Crystal  Space group  Case  Theory  Result  measured
monoclinic Ca2CoNbO6  P2_1/c, No. 14  -  r²SCAN+U  shear modulus 107 GPa; Young's modulus 271 GPa  -
orthorhombic CuAsSe  Pbcn, No. 60  antisite arsenic on the selenium sublattice (As_Se)  the study of a defect in HSE06 (with r²SCAN's lattice and size correction)  defect's acceptor level by HSE06, above the valence-band top 0.11 eV; defect's deepest level by HSE06, from the nearer band edge 0.11 eV  -
1T'-tantalum ditelluride  C2/m, No. 12  -  r²SCAN+rVV10  density 9.04 g/cm³; energy above competing phases -41 meV/atom; cohesive energy 4.88 eV/atom; states at Fermi level 0.34 per eV per atom  density = 9.4 g/cm³
Ni2Te3O8  C2/c  -  r²SCAN  density 5.70 g/cm³; energy above competing phases -19 meV/atom; cohesive energy 4.12 eV/atom  -
rhombohedral Zn3InGaO6  R3m, No. 160  (11-20) slab  r²SCAN  surface energy 1.20 J/m²  -
ScZr3Sb2  I4mm  -  derived from r²SCAN, and from the RPA on the lowest face (on RPBE's orbitals, with r²SCAN's relaxation)  ratio of shear modulus times atomic spacing to surface energy by the RPA 9.6  -
RuO4  P-43n  C on O's site  the study of a defect (r²SCAN+rVV10, against HSE06's band edges, with one trapped carrier's self-interaction removed)  defect's formation energy in mid-gap, under the growth that favours it 2.18 eV  -
ZrMn2  P63/mmc  -  r²SCAN  shear modulus 80 GPa; Young's modulus 182 GPa  -
TiPdGe  Pnma  -  r²SCAN  elongation of the equilibrium shape 1.06; flatness of the equilibrium shape 1.07; share of the equilibrium shape on its main form of face 30.3 %; mean surface energy of the equilibrium shape 1.73 J/m²; formation energy of a 5 nm particle -0.521 eV per atom; sphericity of the equilibrium shape 0.94  -
rhombohedral TlGe3SbTe5  R3m, No. 160  -  r²SCAN+rVV10  density 6.69 g/cm³; energy above competing phases 26 meV/atom; cohesive energy 3.10 eV/atom  -
orthorhombic NaSr2O  Cmme, No. 67  (001) slab  r²SCAN  surface energy 0.30 J/m²  -
orthorhombic Ti2Ge3  Cmce, No. 64  -  r²SCAN  density 6.21 g/cm³; energy above competing phases 124 meV/atom; cohesive energy 4.60 eV/atom; states at Fermi level 0.43 per eV per atom  -
monoclinic CaY2Se4  P2/m, No. 10  (110) slab  r²SCAN  surface energy 0.58 J/m²  -
orthorhombic MgTi4N5  Immm, No. 71  -  r²SCAN  density 4.99 g/cm³; energy above competing phases 7 meV/atom; cohesive energy 6.24 eV/atom; states at Fermi level 0.30 per eV per atom  -
monoclinic Zr3Sn4Sb2  C2, No. 5  (001) slab  r²SCAN  adsorption energy of F by r2SCAN -1.996 eV  -
BaMn3O6  Pnma  -  r²SCAN  density 5.17 g/cm³; energy above competing phases 23 meV/atom; cohesive energy 5.21 eV/atom  -
B3 aluminum phosphide  -  silicon-for-phosphorus substitution (Si_P)  the study of a defect (r²SCAN, along one configuration coordinate)  defect's Huang-Rhys factor 7.9; room-temperature width of the acceptor's emission band 0.36 eV  -
monoclinic K2Ti2O5 (potassium dititanate)  C2/m, No. 12  -  derived from HSE06, and from the study of self-trapping (r²SCAN, with the carrier's self-interaction removed), with any spin-orbit correction  theoretical band gap, with any spin-orbit shift, less the depth of the self-trapped electron's level 3.79 eV  -
B1 zinc oxide  -  interstitial fluorine (F_i)  the study of a defect (r²SCAN, against HSE06's band edges)  defect's formation energy in mid-gap, under the growth that favours it 2.90 eV; mid-gap cost of interstitial F from its element 0.00 eV  -
heideite (FeTi2S4)  -  -  r²SCAN  net magnetic moment 0.00 μB per atom  -
tetragonal BaSe3 (barium triselenide)  P-42_1m, No. 113  -  HSE  theoretical band gap 1.91 eV  band gap = 1.6 eV (powder, optical absorption edge)
Ca5VO6  C2/m  -  r²SCAN+rVV10  elongation of the equilibrium shape 1.004; flatness of the equilibrium shape 1; share of the equilibrium shape on its main form of face 67 %; mean surface energy of the equilibrium shape 1.00 J/m²; formation energy of a 5 nm particle -2.981 eV per atom  -
tetragonal Al2AsSe  P4/mmm, No. 123  (101) slab  r²SCAN  surface energy 0.21 J/m²  -
orthorhombic SiTe (silicon monotelluride)  Pnma, No. 62  -  r²SCAN+D4  net magnetic moment 0.00 μB per atom  -
tetragonal HfTa3Ga2  P4/mmm, No. 123  -  r²SCAN  shear modulus 64 GPa; Young's modulus 171 GPa  -
monoclinic CuAlTeS  Cc, No. 9  (110) slab  r²SCAN  surface energy 0.43 J/m²  -
cubic ordered In0.75Ga0.25Sb  P-43m, No. 215  -  r²SCAN+rVV10  elongation of the equilibrium shape 1; flatness of the equilibrium shape 1; share of the equilibrium shape on its main form of face 85 %; mean surface energy of the equilibrium shape 0.583 J/m²; formation energy of a 5 nm particle -0.035 eV per atom; sphericity of the equilibrium shape 0.93  -
orthorhombic Ca5Ga2N4  Cmce, No. 64  (100) slab  r²SCAN  adsorption energy of whole H2 in r2SCAN -0.08 eV  -
triclinic Co2Ni13  P-1, No. 2  (2-10) slab  RPBE  adsorption energy of whole H2O in RPBE -0.13 eV  -
Cr2B  I4/mcm  dilute Sb solute  r²SCAN  heat of solution of Sb 3.05 eV; heat of solution of Sb at saturation 3.35 eV; change of volume by one atom of Sb 9.4 Å³  -
trigonal MnCr2O8  P-3, No. 147  -  r²SCAN+rVV10  formation energy -1.76 eV per atom  -
tetragonal RuCu2Zn5  I4/mmm, No. 139  (103) slab  r²SCAN  work function 4.06 eV  -